Calculated properties

With r2SCAN+U, we obtain for Cs3Mo12O36(AsO4) [I23] a computed E$_{gap}$ of 2.61 eV.
With HSE06+D3, we obtain for Ti$_6$BiS$_{13}$Cl [#1] a computed E$_{gap}$ of 1.16 eV.
With HSE06 hybrid DFT, we obtain for B2SeS [P21/m] a computed E$_{gap}$ of 3.42 eV.
With HSE06 hybrid DFT, we obtain for In3Al3SiS8 [C2] a computed E$_{gap}$ of 1.80 eV.
Calculations on Zn$_2$Ir$_4$NaKSi$_4$ [#51] with r2SCAN+rVV10 yield a computed E$_{gap}$ of 0.00 eV.
With HSE06 hybrid DFT, we obtain for BiSn$_2$In [#59] a computed E$_{gap}$ of 0.00 eV.
With HSE06 hybrid DFT, we obtain for Cd$_2$PbO$_4$ [#55] a computed E$_{gap}$ of 1.16 eV. Experimentally, Cd2PbO4 (amorphous) has an optical gap of 1.8 eV.
With HSE06 hybrid DFT, we obtain for CaHg2O2 [C2/c] a computed E$_{gap}$ of 2.22 eV.
With HSE06 hybrid DFT, we obtain for BaSrTi2O6 [P4/mmm] a computed E$_{gap}$ of 3.30 eV. Measurements on Ba0.5Sr0.5TiO3 (alloy, Pm-3m) find an optical gap of 3.2 eV (film, spin-coated at 8000 rpm on Si, annealed at 850 C, Tauc plot from reflectance).
Calculations on Cu$_6$Mg$_6$Sr$_6$Ba$_3$As$_4$P$_8$ [#12] with DD-r2SCANH with spin-orbit coupling yield a computed E$_{gap}$ of 1.18 eV.
Calculations on strontium hafnium oxide [#62] with DD-r2SCANH with spin-orbit coupling yield a computed E$_{gap}$ of 6.85 eV. In the lab, SrHfO3 (Pnma) shows a band gap of 6.1 eV (film, spectroscopic ellipsometry).
Calculations on Ca6Ni2Zn3As6 [P-62m] with HSE06 hybrid DFT yield a computed E$_{gap}$ of 0.00 eV.
Calculations on Bi$_2$TeO$_6$ [#150] with HSE06 hybrid DFT yield a computed E$_{gap}$ of 3.30 eV.
Calculations on magnesite (MgCO3) [R-3c] with GW (G₀W₀@r2SCAN) yield a computed E$_{gap}$ of 9.14 eV.
Calculations on Al$_6$Be$_3$Co$_2$Th [#191] with r2SCAN meta-GGA yield a computed E$_{gap}$ of 0.00 eV.
With HSE06 hybrid DFT, we obtain for dilead trioxide [#14] a computed E$_{gap}$ of 2.07 eV.
With HSE06 hybrid DFT, we obtain for Ba2YNbO6 [Fm-3m] a computed E$_{gap}$ of 4.50 eV. Experimentally, it has a band gap of 3.8 eV (powder, diffuse reflectance).
Calculations on IrAu$_3$Sb$_4$P$_8$F$_{48}$ [#2] with HSE06+D3 yield a computed E$_{gap}$ of 2.55 eV.
Calculations on RbGe$_4$Nb$_{16}$Te$_{16}$ [#83] with r2SCAN+rVV10 yield a computed E$_{gap}$ of 0.00 eV.
Calculations on ilmenite NaSbO3 [R-3] (start: r²SCAN) with GW (G₀W₀@r2SCAN) yield a computed E$_{gap}$ of 5.29 eV. When NaSbO3 (R-3) is measured, the band gap is 3.6 eV (ilmenite).
Calculations on Ta$_4$Bi$_5$AgO$_{18}$ [#26] with HSE06 hybrid DFT yield a computed E$_{gap}$ of 2.90 eV.
Calculations on AlNdSrGeO$_6$ [#85] with HSE06 hybrid DFT (remark: 4f levels left out) yield a computed E$_{gap}$ of 5.40 eV.
With HSE06 hybrid DFT, we obtain for lanthanum orthoniobate [#15] a computed E$_{gap}$ of 5.17 eV. As measured, LaNbO4 (monoclinic fergusonite, C2/c) has a band gap of 4.35 eV (powder, UV-vis diffuse reflectance).
Calculations on Al$_2$In$_2$PtPd$_7$ [#6] with r2SCAN+rVV10 yield a computed E$_{gap}$ of 0.00 eV.
With HSE06 hybrid DFT, we obtain for Sn2Nb2O7 [C2/m] a computed E$_{gap}$ of 2.85 eV. Experiment gives Sn2Nb2O7 (pyrochlore, cubic, Fd-3m) a band gap of 2.22 eV (powder, UV-vis diffuse reflectance).
Calculations on Cu$_3$Ge$_2$Nb$_2$O$_{12}$ [#201] with r2SCAN+U yield a computed E$_{gap}$ of 2.22 eV.
Calculations on Mg3ZnSc8Se16 [P-4m2] with r2SCAN meta-GGA yield a computed E$_{gap}$ of 1.26 eV.
With HSE06 hybrid DFT, we obtain for CuLa$_3$O$_2$S$_3$ [#62] a computed E$_{gap}$ of 1.83 eV.
Calculations on Sr$_9$Tl$_5$NaO$_{12}$ [#157] with HSE06 hybrid DFT yield a computed E$_{gap}$ of 2.48 eV.
With HSE06 hybrid DFT, we obtain for kesterite Cu2ZnGeS4 [I-4] a computed E$_{gap}$ of 2.00 eV. When it is measured, the optical gap is 1.85 eV (kesterite, powder, 298 K, direct-transition Tauc plot, synthesized with 5% sulfur excess, diffuse reflectance).
With HSE06 hybrid DFT, we obtain for AlGa$_2$P$_3$ [#156] a computed E$_{gap}$ of 2.25 eV.
Calculations on MgLi$_6$Te$_4$ [#227] with r2SCAN+rVV10 yield a computed E$_{gap}$ of 0.98 eV.